Compound & Space group & Case & Theory & Remark & Result & experiment \\
\hline
C & R-3m & +2% biaxial strain in the (0001) plane & DFT-LDA & - & atomic volume 9.3 Å³ per atom & unstrained C (Fd-3m): volume = 5.67 Å³/atom (293 K, diffraction) \\
wurtzite AlN & - & - & PET-MAD-S 1.6+D3(BJ) (machine-learned potential) & - & atomic volume 10.3 Å³ per atom & volume = 10.43 Å³/atom (diffraction) \\
GaTlSeTe & C2 & +1.12% shear strain between [100] and [010] & PBE0@PBE & doubtful: the k-points may have missed a band edge, or a crossing of bands & calculated energy gap 1.24 eV & - \\
ordered Zr$_{0.6}$Ti$_{0.4}$O$_{2}$ & I4/mmm & at 1.5 GPa & DFT (PBE) & - & a-axis lattice constant 3.537 Å; lattice parameter c 25.03 Å; ρ$_{calc}$ 5.612 g cm⁻³; mean nearest-neighbour distance 2.154 Å; shortest Zr–X distance (X in the first shell) 2.186 Å; longest center-to-vertex distance in the Zr coordination polyhedron 2.189 Å & - \\